Calculated properties

| compound | space group | system | functional | remark | result | experiment |
|---|---|---|---|---|---|---|
| SrZnSnSe4 | Ama2 | - | r²SCAN | - | shear modulus μ 19 GPa; Young's modulus of elasticity 47 GPa | - |
| CaMn2Bi2 | P-3m1, no. 164 | - | r²SCAN | - | magnetization M 0.00 μ_B/atom | - |
| n = 2 Ruddlesden–Popper Sr3Ti2O7 | - | - | r2SCANh | - | atomic volume 12.8 A^3/atom | volume = 12.92 Å³/atom (diffraction) |
| Cu2CdGeSe2S2 | C2, no. 5 | - | r²SCAN | - | high-frequency dielectric constant 9.61 | - |
| monoclinic Gd2O3 | C2/m, no. 12 | - | r²SCAN | - | mean free path above which phonons carry half of the heat at room temperature (Boltzmann transport, r²SCAN) 22.5 nm; four-phonon contribution to the total scattering rate of heat-carrying phonons at room temperature (BTE, r2SCAN) 14.6 % | - |
| Y2Ge2O7 | P43212 | (201) surface | r²SCAN | perhaps lowered by a distortion | specific surface energy 1.38 J/m² | - |
| TlSe-type TlS | - | - | r2SCAN+rVV10 | - | bulk elastic modulus 34 GPa | bulk modulus = 29 GPa (TlSe type (TlS I), polycrystal, 298 K, high-pressure X-ray diffraction) |
| Tl2AlF5 | P4/mmm, no. 123 | gap: HSE06, wavelength: 589, thickness: 500 | an independent-particle absorption spectrum with spin-orbit coupling (r2SCAN, with HSE06's shift) | - | theoretical optical absorption edge minus bandgap (with SOC) 0.08 eV; n(589 nm) with SOC 1.74; optical birefringence at λ = 589 nm with spin-orbit interaction 0.053 | - |
| AgIn5S8 | F-43m | - | HSE | - | theoretical band gap E_g 0.98 eV | AgIn5S8 (alloy, Fd-3m): band gap = 1.9 eV (20 K, optical absorption edge) |
| Th2Hg3Sn3 | Pmmm, no. 47 | - | Ziman's formula (on r2SCAN's electron-phonon coupling, with PBEsol's spin-orbit correction) | - | relative increase in electron-phonon resistivity with temperature at room temperature in r²SCAN (spin-orbit correction included, if any) 0.339 % per K | - |
| chalcopyrite BeSnAs2 | I-42d, no. 122 | - | r2SCAN, for one domain at 0 K | - | abs(d_33) 0.0 pC/N | - |
| AgZn2InS4 | I-4, no. 82 | temperature: 300 | Boltzmann equation in r2SCAN | - | r2SCAN BTE lattice thermal conductivity at room temperature, averaged over x, y and z 4.03 W/(m K); r2SCAN BTE phonon thermal conductivity κ_ph in the direction of poorest heat conduction at room temperature 3.54 W/(m K); max-to-min anisotropy ratio of the phonon thermal conductivity at room temperature from r²SCAN BTE calculations 1.20; r2SCAN Boltzmann-equation mean phonon linewidth relative to frequency at room temperature 1.50 %; Wigner coherence term as a fraction of the total lattice thermal conductivity at room temperature (r2SCAN, Boltzmann transport) 2.25 % | - |
| Ag2CuSbTe4 | I-42m, no. 121 | (102) slab | r²SCAN | - | WF 5.25 eV | - |
| Cu2CdSiSeS3 | Pmn21, no. 31 | temperature: 600, bands: hse06, carriers: electrons, doping: 19 | perturbation theory (r2SCAN) | - | ε_∞ used in AMSET 7.1 | - |
| Ta2SiC | P63/mmc | - | r2SCAN, from the Fermi surface | - | average unscreened plasma frequency 4.58 eV | - |
| LiRuF6 | R-3, no. 148 | (11-23) slab | r²SCAN | - | specific surface energy 0.23 J/m² | - |
| CaSn4Te5 | R-3m | temperature: 900, bands: hse06, carriers: electrons, doping: 19 | AMSET without the carriers' screening of phonons (r2SCAN's bands fitted to HSE06's, with spin-orbit coupling) | - | AMSET thermopower at n = 10¹⁹ cm⁻³ and T = 900 K -269 uV/K; AMSET power factor at 900 K and optimal electron doping 10.2 μW/(cm K²); n-type PF_max at 900 K (AMSET, best axis) 13.7 μW/(cm K²); AMSET n-type PF_best/PF_worst at 900 K and the optimal doping for the best axis 4.3; peak dimensionless figure of merit for electron carriers at 900 K with an assumed phonon thermal conductivity κ_ph 0.44 | - |
| La2ZnPdO6 | P21/c, no. 14 | temperature: 300 | Boltzmann equation in the hybrid HSE06 | - | mean phonon thermal conductivity at room temperature from Boltzmann transport with the HSE06 hybrid functional 3.89 W/(m K); lowest directional lattice thermal conductivity at room temperature from the Boltzmann transport equation with HSE06 3.27 W/(m K); ratio of κ_L along the most conductive direction to that along the least conductive at room temperature (Boltzmann transport, HSE06) 1.34; HSE06 mean relative line width of the phonon modes at room temperature from the Peierls-Boltzmann equation 2.84 %; coherence fraction κ_C/κ_L at room temperature (HSE06, BTE) 11.75 % | - |
| K2PdO2 | Immm | - | r²SCAN | - | atomic volume 16.1 A^3/atom | - |
| LaIrCu | Pnma, no. 62 | - | r²SCAN | - | magnetization M 0.00 μ_B/atom | - |
| Pr2NCl | P63/mmc | (10-16) surface | r2SCAN+rVV10 | - | specific surface energy 1.05 J/m² | - |
| Mg2SnSiN4 | Pmn21 | plane: (1 0 0), donors: 10, acceptors: 10, bias: 0.6, permittivity: 11.3 | Kwant, on bands from HSE06 with spin-orbit coupling | or more, with a chosen permittivity of 11.3 | area-specific tunnel resistance at V = 0 5 log₁₀ of Ω cm² | - |
| Zn2HfO4 | P4122 | - | HSE | - | theoretical band gap E_g 4.59 eV | - |
| Cr6Re7 | R-3m, no. 166 | - | Meep, on r2SCAN | - | WGP extinction ratio at 193 nm 18.0 dB; wire-grid transmittance T at λ = 193 nm 42 % | - |
| SnTe | Pnma, no. 62 | - | optB86b-vdW | - | theoretical density 6.43 g/cc; ΔE vs. competing phases 27 meV per atom | SnTe (rock salt, Fm-3m): density = 6.44 g/cm³ (300 K) |
| La5Ir2O12 | C2/m, no. 12 | - | r²SCAN | - | ΔH_f -2.81 eV atom⁻¹ | - |
| Nb3Al2C | P4132, no. 213 | - | linear response in r2SCAN | - | electron-phonon coupling parameter λ_el-ph 0.29 | - |
| Cu2HgO2 | P43212, no. 96 | - | r²SCAN | - | shear modulus μ 13 GPa; Young's modulus of elasticity 38 GPa | - |
| NaAlPH | P63mc, no. 186 | - | r2SCAN+rVV10 | - | atomic volume 17.1 A^3/atom | - |
| Sr2Sn | Pnma, no. 62 | - | MPB, on r2SCAN with the gap of HSE06 | the shortest wavelength that was tried | shortest wavelength with anomalous dispersion in a waveguide 2329 nm | - |
| Cd5Se4S | R3m | - | r2SCAN+rVV10 | - | bulk elastic modulus 56 GPa | - |
| Zr3PbN | Cmcm, no. 63 | - | r²SCAN | - | theoretical density 8.69 g/cc; ΔE vs. competing phases -12 meV per atom; cohesive energy E_c 5.95 eV atom⁻¹; DOS at the Fermi level 0.44 per eV per atom | - |